{"compound": "tetragonal IrRh₂Al", "space_group": "P4/mmm", "method": "PET-OMat-S (machine-learned potential)", "mean atomic volume [Å3/atom]": 14.0}
{"compound": "monoclinic GaAlNP", "space_group": "Cm", "system": "(010) in-plane biaxial strain of -3%, no out-of-plane cell relaxation", "method": "PBEsol", "calculated smallest direct gap [eV]": 0.447}
{"compound": "fcc Cu", "method": "EAM (force field)", "polycrystalline shear modulus in the Voigt-Reuss-Hill approximation [GPa]": 47.98, "E_Hill [GPa]": 129.0, "elastic tensor component C11 [GPa]": 170.0, "elastic tensor component C12 [GPa]": 121.8, "elastic tensor component C44 [GPa]": 75.83, "VRH Poisson's ratio": 0.344, "experiment": "shear modulus = 46 GPa (99.90% pure), Young's modulus = 125 GPa (fcc, 298 K), C11 = 168 GPa (fcc, single crystal), C12 = 122.5 GPa (fcc, single crystal, 298 K), C44 = 75.4 GPa (fcc), Poisson's ratio = 0.34 (fcc, 298 K)"}
{"compound": "ZnSnO3", "space_group": "R32", "system": "at 5 GPa", "method": "HSE06@PBE", "calculated band gap Eg [eV]": 3.16, "experiment": "ZnSnO3 (phase not stated): band gap = 3.5 eV (1e+20 carriers per cm³)"}
{"compound": "rhombohedral KNbO3", "space_group": "R3m", "system": "+1% biaxial strain in the (0001) plane", "method": "LDA", "remark": "doubtful", "hole effective mass (harmonic mean over directions) [mₑ]": 1.570}
{"compound": "Rb2MnHgF6", "space_group": "Fm-3m", "method": "PBEsol", "mean atomic volume [Å3/atom]": 16.7}
{"compound": "rhombohedral Zn₂PbGeO₆", "space_group": "R3", "method": "PET-OMAD-S (machine-learned potential)", "mean atomic volume [Å3/atom]": 11.0}
{"compound": "orthorhombic PNbO₄", "space_group": "Cmmm", "method": "r²SCAN", "remark": "doubtful", "density of states within about 0.2 eV of the Fermi energy [states/eV per atom]": 0.039}
{"compound": "tetragonal Pb₂TiNbO₆", "space_group": "P4/mmm", "system": "pressure: 2.5 GPa", "method": "PBEsol", "density of states within about 0.2 eV of the Fermi energy [states/eV per atom]": 0.233}
{"compound": "hexagonal ZnGeN₂", "space_group": "P6̄m2", "system": "keeping the ZnSiN₂ lattice", "method": "rVV10", "density of states within about 0.2 eV of the Fermi energy [states/eV per atom]": 0.341, "⟨vF⟩ [10⁵ m/s]": 3.447}
{"compound": "Nb2IrCo", "space_group": "P4/mmm", "method": "MACE-MPA-0 (machine-learned potential)", "elastic tensor component C44 [GPa]": 67.19, "highest Γ-point phonon frequency of the simulation cell [cm-1]": 230.4, "VRH Poisson's ratio": 0.362, "longitudinal sound velocity vl (polycrystalline) [km s⁻¹]": 5.168, "polycrystalline transverse sound velocity [km s⁻¹]": 2.404, "Debye temperature from elastic wave velocities [K]": 324.4}
{"compound": "NbMoAl10", "space_group": "R-3", "method": "WC", "remark": "doubtful: it includes the strain energy of another functional's geometry", "formation energy per atom [eV per atom]": -0.25}
{"compound": "trigonal ordered In₀.₇₅Ga₀.₂₅Te₀.₅Se₀.₅", "space_group": "P3m1", "method": "PET-OMAD-S+D3(BJ) (machine-learned potential)", "polycrystalline shear modulus in the Voigt-Reuss-Hill approximation [GPa]": 17.04, "E_Hill [GPa]": 43.64, "elastic tensor component C11 [GPa]": 64.01, "elastic tensor component C12 [GPa]": 24.70, "elastic tensor component C13 [GPa]": 18.04, "elastic tensor component C33 [GPa]": 51.72}
{"compound": "orthorhombic ordered Sn₀.₅Ge₀.₅Se", "space_group": "Pmc2₁", "system": "+2% axial strain in the [100] direction", "method": "PBE", "hole effective mass (harmonic mean over directions) [mₑ]": 0.361}
{"compound": "monoclinic SnO₂", "space_group": "C2", "system": "under biaxial strain of +2% in the (001) plane", "method": "PBEsol", "calculated band gap Eg [eV]": 2.23, "experiment": "SnO2 (P42/mnm): band gap = 3.7 eV (n-type)"}
{"compound": "PbGeHf2O6", "space_group": "P4/mmm", "method": "PBEsol", "remark": "doubtful", "hole effective mass (harmonic mean over directions) [mₑ]": 1.634}
{"compound": "rhombohedral GeSe", "space_group": "R3m", "system": "-1% biaxial strain in the (0001) plane", "method": "PBEsol", "mean atomic volume [Å3/atom]": 21.5, "experiment": "unstrained GeSe (Pnma): volume = 22.57 Å³/atom (diffraction)"}
{"compound": "cubic Sn₇C", "space_group": "P4̄3m", "system": "under biaxial strain of -4.5% in the (001) plane", "method": "r²SCAN", "density of states within about 0.2 eV of the Fermi energy [states/eV per atom]": 0.280, "ΔE vs. the undeformed cell [meV atom⁻¹]": 25.90, "⟨σ∥⟩ (tension positive) [GPa]": -3.251}
{"compound": "La6CdInC2", "space_group": "P4/mmm", "method": "LAK", "density of states within about 0.2 eV of the Fermi energy [states/eV per atom]": 0.806}
{"compound": "orthorhombic ordered MoS₁.₅Te₀.₅", "space_group": "Imm2", "method": "PBE+D3(BJ)", "formation energy per atom [eV per atom]": -0.79}
{"compound": "ordered In₀.₅Ga₀.₅Se", "system": "two-dimensional crystal", "method": "PBEsol", "minimum optical phonon frequency ω_min at the Γ point (imaginary modes negative) [cm-1]": 44.33}
{"compound": "KLiPb2Cl6", "space_group": "P4/mmm", "method": "PBE", "formation energy per atom [eV per atom]": -1.38}
{"compound": "ThCr2Si2-type LaPd₂As₂", "method": "SevenNet-0 (machine-learned potential)", "formation energy per atom [eV per atom]": -0.92}
{"compound": "orthorhombic PtNi₅Si₃", "space_group": "Amm2", "system": "under biaxial strain of -1.2% in the (001) plane", "method": "PBEsol", "theoretical density [g/cc]": 9.215, "average nearest-neighbor distance [Å]": 2.279, "d_min(Pt–first shell) [Å]": 2.339, "out-of-plane strain ε⊥ for the (001) orientation [%]": 1.510}
{"compound": "trigonal ordered In₀.₅Ga₀.₂₅Al₀.₂₅N", "space_group": "P3m1", "method": "GFN1-xTB (tight binding)", "mean atomic volume [Å3/atom]": 15.0}
{"compound": "monoclinic NbMoPt₂", "space_group": "Pm", "system": "under biaxial strain of +2% in the (001) plane", "method": "MACE-MPA-0 (machine-learned potential)", "mean atomic volume [Å3/atom]": 16.2}
{"compound": "rhombohedral Mg₂AsBr", "space_group": "R3m", "method": "vdW-DF-cx", "minimum optical phonon frequency ω_min at the Γ point (imaginary modes negative) [cm-1]": 49.17}
{"compound": "zinc-blende CdO", "method": "LDA", "calculated band gap Eg [eV]": 0.00, "experiment": "CdO (Fm-3m): optical gap = 2.1 eV (mostly optical data, may exceed electronic gap)"}
{"compound": "TiMoCoAl", "space_group": "Pmmm", "system": "+1.5% biaxial strain in the (010) plane", "method": "PET-OMat-S (machine-learned potential)", "remark": "without LO-TO splitting", "ω_max(Γ) [cm-1]": 360}
{"compound": "CoCO3", "space_group": "R-3c", "method": "PBEsol", "maximum spin magnetic moment on a single atom [μB]": 2.517}
{"compound": "orthorhombic RuCoPtNi", "space_group": "Pmmm", "method": "PET-OMat-S (machine-learned potential)", "formation energy per atom [eV per atom]": 0.08}
{"compound": "monoclinic Mg₁₀GaBi", "space_group": "C2", "method": "PBE+D3(BJ)", "formation energy per atom [eV per atom]": -0.05}